Simulation summary

crystal & symmetry & system & method & result & experiment \\
\hline
BaCa$_{2}$S$_{3}$ & Immm & - & DD-RSH-CAM & computed E$_{g}$ (direct) 3.491 eV & - \\
Rh$_{4}$As$_{4}$SeS$_{3}$ & R3 & - & DFT-HSE06 & density 7.489 g/cm^3; average nearest-neighbor distance ⟨d$_{NN}$⟩ 2.348 angstrom; lattice parameter a 8.248 angstrom; lattice parameter c 10.01 angstrom; mean S–neighbor distance (4 nearest neighbors) 2.386 angstrom; mean Se–neighbor distance (4 nearest neighbors) 2.432 angstrom & - \\
Co$_{4}$N & Pm$\bar{3}$m & - & r²SCAN+rVV10 & magnetization M 1.35 μB/atom & - \\
KLiTlTaSe4 & I222 & - & DFT-r2SCAN & mean atomic volume 28.2 A^3/atom & - \\
MgAl$_{2}$O$_{4}$ spinel & - & - & DFT-r2SCAN & mean atomic volume 9.4 A^3/atom & volume = 9.42 Å³/atom (diffraction) \\
MgV$_{2}$O$_{6}$ & Amm2 & - & r²SCAN+D3(BJ) & mean atomic volume 14.6 A^3/atom & MgV2O6 (C2/m): volume = 11.28 Å³/atom (diffraction) \\
Al$_{4}$PAsSb$_{2}$ & Amm2 & - & DFT-r2SCAN & mean atomic volume 25.4 A^3/atom & - \\
TiNbZn$_{2}$ & P4/mmm & +1% uniaxial strain along [100] & DFT-r2SCAN & lattice parameter c 3.891 angstrom; density 7.264 g/cm^3; average nearest-neighbor distance ⟨d$_{NN}$⟩ 2.779 angstrom; shortest Ti nearest-neighbour distance 2.779 angstrom; largest Ti–ligand distance in the first coordination shell 2.824 angstrom; mean lateral strain ε$_{lat}$ -0.334 % & - \\